{"compound": "1T-TiS2", "system": "ε_biax = +1% in the (0001) plane", "method": "GFN1-xTB (tight binding)", "remark": "doubtful: it relaxed to a cell whose proportions differ from the given one's by over 8%", "lowest optical-branch frequency at the BZ center (negative for an imaginary mode) [cm-1]": 217.8}
{"compound": "antiperovskite Cr3GaN", "method": "SevenNet-0 (machine-learned potential)", "lowest optical-branch frequency at the BZ center (negative for an imaginary mode) [cm-1]": 61.09}
{"compound": "AlBNP", "space_group": "R3m", "method": "DFT-PBEsol", "lowest optical-branch frequency at the BZ center (negative for an imaginary mode) [cm-1]": 194.6}
{"compound": "CrFeB8", "space_group": "#10", "method": "MACE-MPA-0 (machine-learned potential)", "lowest optical-branch frequency at the BZ center (negative for an imaginary mode) [cm-1]": 226.9}
{"compound": "TaNbIr2", "space_group": "#123", "method": "MACE-MPA-0 (machine-learned potential)", "lowest optical-branch frequency at the BZ center (negative for an imaginary mode) [cm-1]": 74.83}
{"compound": "hexagonal close-packed Zr", "system": "+1.12% shear, axes [0001] and [1-100]", "method": "CHGNet 0.3.0 (machine-learned potential)", "lowest optical-branch frequency at the BZ center (negative for an imaginary mode) [cm-1]": 43.29}
{"compound": "HfSiO4", "space_group": "#216", "measured": "HfSiO4 (phase not stated): electronic permittivity = 3.8", "method": "DFT (LDA)", "lowest optical-branch frequency at the BZ center (negative for an imaginary mode) [cm-1]": 47.74, "relative permittivity εr (electronic contribution, averaged over directions)": 2.240}
{"compound": "Cd2AsI", "space_group": "#156", "method": "PET-OMat-S (machine-learned potential)", "lowest optical-branch frequency at the BZ center (negative for an imaginary mode) [cm-1]": 34.56}
{"compound": "Mg4CuGaO6", "space_group": "P2/m", "method": "SevenNet-l3i5 (machine-learned potential)", "lowest optical-branch frequency at the BZ center (negative for an imaginary mode) [cm-1]": 54.60}
{"compound": "Pb2SnTiO6", "space_group": "#99", "method": "MACE-MPA-0+D3(BJ) (machine-learned potential)", "lowest optical-branch frequency at the BZ center (negative for an imaginary mode) [cm-1]": 22.27}
{"compound": "W4Mo3", "space_group": "#42", "method": "PET-OMAD-S (machine-learned potential)", "lowest optical-branch frequency at the BZ center (negative for an imaginary mode) [cm-1]": 54.20}
{"compound": "CsCl-type VRu", "system": "ε_biax = +1% in the (001) plane", "method": "DFT-PBE", "lowest optical-branch frequency at the BZ center (negative for an imaginary mode) [cm-1]": 61.37}
{"compound": "NaSnN", "space_group": "P63mc", "system": "-2% uniaxial strain along [0001]", "method": "DFT-PBEsol", "lowest optical-branch frequency at the BZ center (negative for an imaginary mode) [cm-1]": 41.85, "relative permittivity εr (electronic contribution, averaged over directions)": 8.373, "long-wavelength index of refraction (isotropic average)": 2.894}
{"compound": "Cd3Hg2S3Se2", "space_group": "#160", "system": "ε_biax = -0.5% in the (0001) plane", "method": "PET-MAD-S 1.6+D3(BJ) (machine-learned potential)", "lowest optical-branch frequency at the BZ center (negative for an imaginary mode) [cm-1]": 16.92}
{"compound": "CuAl4", "space_group": "Ccce", "method": "PET-OMat-S (machine-learned potential)", "lowest optical-branch frequency at the BZ center (negative for an imaginary mode) [cm-1]": 64.63}
{"compound": "LiFeN", "space_group": "#186", "system": "uniaxial [0001] strain of -1.5%", "method": "vdW-DF-C09", "lowest optical-branch frequency at the BZ center (negative for an imaginary mode) [cm-1]": 75.77}
{"compound": "LaPtSb", "space_group": "F-43m", "method": "DFT-PBEsol", "lowest optical-branch frequency at the BZ center (negative for an imaginary mode) [cm-1]": 92.48}
{"compound": "NbAl5", "space_group": "#182", "method": "DFT-PBE", "lowest optical-branch frequency at the BZ center (negative for an imaginary mode) [cm-1]": 119.3}
{"compound": "SnGe2S3", "space_group": "#139", "method": "SevenNet-0 (machine-learned potential)", "lowest optical-branch frequency at the BZ center (negative for an imaginary mode) [cm-1]": -149.4}
{"compound": "PbSnSe2", "space_group": "#25", "method": "DFT-r2SCAN", "lowest optical-branch frequency at the BZ center (negative for an imaginary mode) [cm-1]": -62.01}
{"compound": "GaAlN2", "space_group": "R3m", "system": "+1.5% uniaxial strain along [11-20]", "measured": "Al0.5Ga0.5N (alloy, P63mc): electronic permittivity = 4.4 (film, in the basal plane, infrared ellipsometry)", "method": "DFT-PBEsol", "lowest optical-branch frequency at the BZ center (negative for an imaginary mode) [cm-1]": 173.8, "relative permittivity εr (electronic contribution, averaged over directions)": 5.213}
{"compound": "Sn2HfZrO6", "space_group": "P4/mmm", "method": "MACE-MPA-0 (machine-learned potential)", "lowest optical-branch frequency at the BZ center (negative for an imaginary mode) [cm-1]": -175.1}
{"compound": "Pt2PdNiSi4", "space_group": "#6", "method": "MACE-MPA-0 (machine-learned potential)", "lowest optical-branch frequency at the BZ center (negative for an imaginary mode) [cm-1]": 56.84}
{"compound": "CdF2", "system": "2D sheet", "method": "PBEsol+D3", "lowest optical-branch frequency at the BZ center (negative for an imaginary mode) [cm-1]": 260.8}
{"compound": "Co2ZrSi2", "space_group": "#139", "system": "uniaxial [110] strain of -0.75%", "method": "DFT (LDA)", "lowest optical-branch frequency at the BZ center (negative for an imaginary mode) [cm-1]": 176.3}
{"compound": "Mo2SSe3", "space_group": "#156", "system": "ε_biax = +1.5% in the (0001) plane", "method": "PBE+D3(BJ)", "lowest optical-branch frequency at the BZ center (negative for an imaginary mode) [cm-1]": 30.02}
{"compound": "YScV2O6", "space_group": "P-3m1", "method": "MACE-MPA-0 (machine-learned potential)", "lowest optical-branch frequency at the BZ center (negative for an imaginary mode) [cm-1]": 82.63}
{"compound": "TiTaWN3", "space_group": "Pm", "method": "MACE-MPA-0 (machine-learned potential)", "lowest optical-branch frequency at the BZ center (negative for an imaginary mode) [cm-1]": 103.7}
{"compound": "Sr2TaSnO6", "space_group": "#123", "method": "MACE-MPA-0 (machine-learned potential)", "lowest optical-branch frequency at the BZ center (negative for an imaginary mode) [cm-1]": 11.38}
{"compound": "CoNiAl2", "space_group": "P4/mmm", "system": "at 12 GPa", "method": "DFT-r2SCAN", "lowest optical-branch frequency at the BZ center (negative for an imaginary mode) [cm-1]": 213.4}
{"compound": "NaBiS2", "space_group": "#166", "system": "ε_biax = -1% in the (0001) plane", "method": "PET-OMAD-S (machine-learned potential)", "lowest optical-branch frequency at the BZ center (negative for an imaginary mode) [cm-1]": 95.65}
{"compound": "HgZnTe2", "space_group": "P3m1", "method": "DFT (LDA)", "lowest optical-branch frequency at the BZ center (negative for an imaginary mode) [cm-1]": 26.71}